Task: estimate the SG4 result for Cs3TeH in Pm-3m.
Answer: volume 39.2 Å³/atom

Task: estimate the hybrid DFT (HSE06) result for thortveitite (Sc2Si2O7) in C2/m, No. 12.
Answer: calculated band gap 6.39 eV

Task: estimate the WC result for Cu2LaB2C in I4/mmm, No. 139.
Answer: volume 12.2 Å³/atom

Task: estimate the MACE-MPA-0+D3(BJ) (machine-learned potential) result for ScBrI2 in C2/m, No. 12 (3 GPa) (remark: without LO-TO splitting).
Answer: highest zone-center phonon 275 cm-1

Task: estimate the DFT-LDA result for HfWS2Te2 in P-6m2.
Answer: lowest optical phonon at the zone centre (negative if imaginary) 25.68 cm⁻¹

Q: What does DFT (PBEsol) give for Fr2LuAgBr6 in Fm-3m (+1.5% uniaxial strain along [110]) (remark: without LO-TO splitting)?
A: The highest zone-center phonon is 183 cm-1.

Q: What does r2SCAN+rVV10 give for PbBr3 in C2/m, No. 12 ([100]–[010] shear strain: +3.38%)?
A: The lowest optical phonon at the zone centre (negative if imaginary) is 27.61 cm⁻¹.

Q: What does DFT (r2SCAN) give for Cd2La3 in I4/mmm, No. 139?
A: The density of states within about 0.4 eV of the Fermi level is 1.091 states/eV per atom and the highest zone-centre vibration of the computed cell is 115.7 cm⁻¹.

Task: estimate the r2SCANh result for Ga2SeS in P3m1, No. 156 (ε = +1.5% along [1-100], all other strain components zero).
Answer: calculated smallest direct gap 2.177 eV

Task: estimate the DFT (r2SCAN) result for Au8TiZr in P4/m, No. 83.
Answer: lattice constant a 6.586 Å, lattice constant c 4.035 Å, density 16.27 g/cm³ and mean distance to the nearest neighbour 2.843 Å

Task: estimate the PET-MAD-S 1.6 (machine-learned potential) result for GeSi7C2 in R3m (-3% biaxial strain in the (0001) plane) (remark: without LO-TO splitting).
Answer: highest zone-center phonon 776 cm-1

Task: estimate the DFT (PBEsol) result for GaIn5AsPSb4 in Cm, No. 8.
Answer: lowest optical phonon at the zone centre (negative if imaginary) 30.45 cm⁻¹

Q: What does r2SCAN+rVV10 give for ZnHg5Se2Te4 in P3m1, No. 156?
A: The calculated band gap is 0.00 eV.

Q: What does PET-OMat-S (machine-learned potential) give for GaInNa2Se4 in I-4, No. 82 (remark: without LO-TO splitting)?
A: The highest zone-center phonon is 232 cm-1.

Task: estimate the LMBJ result for In5P4Sb in Imm2, No. 44.
Answer: electron effective mass 0.09 m_e

Task: estimate the DFT (PBEsol) result for Ag2BaSe2 in P-3m1, No. 164 (in the unit cell of SrAg2Se2).
Answer: lowest optical phonon at the zone centre (negative if imaginary) 47.14 cm⁻¹

Q: What does MS0 give for beta-NbNO?
A: The calculated smallest direct gap is 2.114 eV.
When NbNO (P21/c) is measured, the band gap is 2.1 eV (film).

Task: estimate the BEEF-vdW result for PbAg2SeTe2 in Cmc2_1, No. 36.
Answer: calculated band gap 0.00 eV

Q: What does DFT (PBEsol) give for SnPd5 in R32, No. 155?
A: The density of states within about 0.2 eV of the Fermi level is 0.634 states/eV per atom, the shear modulus (Hill average) is 51.45 GPa, the Young's modulus (Hill average) is 141.5 GPa, the elastic constant C11 is 271.3 GPa, the elastic constant C12 is 167.4 GPa and the elastic constant C13 is 131.8 GPa.

Task: estimate the SCAN0 result for MgVBr4 in P2/m.
Answer: largest spin moment on one atom 2.696 μB

Q: What does hybrid DFT (HSE06) give for Rh2Mo in Immm, No. 71?
A: The calculated band gap is 0.00 eV.
When Rh2Mo (ε, hexagonal, P63/mmc) is measured, the band gap is 0 eV (a metal, no gap).

Q: What does DFT (PBEsol) give for Ta3MoSi2 in Cmmm?
A: The elastic Debye temperature is 305.6 K.

Q: What does AM05 give for Cd2Mg2S3Te in Cmmm, No. 65?
A: The formation energy is -0.79 eV/atom.

Q: What does PET-OMat-S+D3(BJ) (machine-learned potential) give for CaTe in P6_3/mmc, No. 194 (at 1.5 GPa, starting from the NiAs-type structure)?
A: The volume is 30.5 Å³/atom.
As measured, CaTe (Fm-3m) at ambient pressure has a volume of 31.93 Å³/atom (diffraction).